DFT results

DFT (r2SCAN) gives Si₄C₃Ge in No. 215 (biaxial ε_∥ = +0.5%, (001) plane) a cell volume per atom of 12.7 Å3/atom.
optPBE-vdW predicts that PtTe5 in Cmmm has a density of states within about 0.2 eV of the Fermi energy of 0.305 states/eV per atom.
DFT (PBEsol) gives Ga₂InSb₃ in No. 119 a bulk modulus of 48 GPa.
WC predicts that Be₃Ba₃AsP₂H₃ in No. 146 has an average electron effective mass of 1.28 m0.
SCAN gives V₂WTaGe₂ in No. 99 a ΔH_f of -0.22 eV per atom.
DFT-LDA gives Al₂GaN₃ in No. 164 a cell volume per atom of 8.5 Å3/atom.
PET-OMAD-S (machine-learned potential) gives Au₂LaSrP₂ in No. 164 (-1.2% strain applied along the [112̄0] axis) (remark: without LO-TO splitting) a highest phonon wavenumber at q = 0 (without LO–TO splitting) of 266 cm-1.
MACE-MPA-0 (machine-learned potential) predicts that TaNiSi in P-62m has a stiffness matrix element C44 of 161.9 GPa, a ν_VRH of 0.289, a v_L (polycrystal) of 5.616 km/s, a polycrystalline transverse sound velocity of 3.060 km/s and a Debye characteristic temperature from elastic data of 426.9 K.
PET-OMAD-S (machine-learned potential) gives VGeP in No. 107 a bulk modulus of 151 GPa.
r²SCANh predicts that In2AlGaTe3Se in Cm (remark: doubtful: it includes the strain energy of another functional's geometry) has a ΔH_mix relative to In₂AlGaSe₄ (Cm) and In₂AlGaTe₄ (Cm) of -0.583 meV atom⁻¹.
GFN1-xTB (tight binding) predicts that GaAl4P5 in I-4 has a stiffness matrix element C44 of 47.34 GPa, a ν_VRH of 0.262, a H_V (empirical estimate) of 5.572 GPa, a v_L (polycrystal) of 6.692 km/s, a polycrystalline transverse sound velocity of 3.801 km/s and a Debye characteristic temperature from elastic data of 451.6 K.
When MgAl2O4 (Fd-3m) is measured, the volume is 9.87 Å³/atom (diffraction). MACE-MPA-0 (machine-learned potential) predicts that magnesium aluminium oxide spinel has a cell volume per atom of 9.7 Å3/atom.
DD-RSH-CAM predicts that Sr₂SH₂ in No. 139 (same cell size and shape as Ba₂SH₂) has a theoretical energy band gap of 3.74 eV.
DFT (PBEsol) predicts that Ni3Si in Pm-3m (+2.25% shear strain between [110] and [001]) has a lowest q = 0 optical phonon frequency ν_opt (minus sign if imaginary) of 203.8 cm-1.
DFT (PBEsol) gives NbSc₂SiO₇ in No. 8 a ΔH_f of -3.04 eV per atom.
DFT (PBEsol) gives Al₇Ag in No. 10 (remark: without LO-TO splitting) a highest phonon wavenumber at q = 0 (without LO–TO splitting) of 331 cm-1.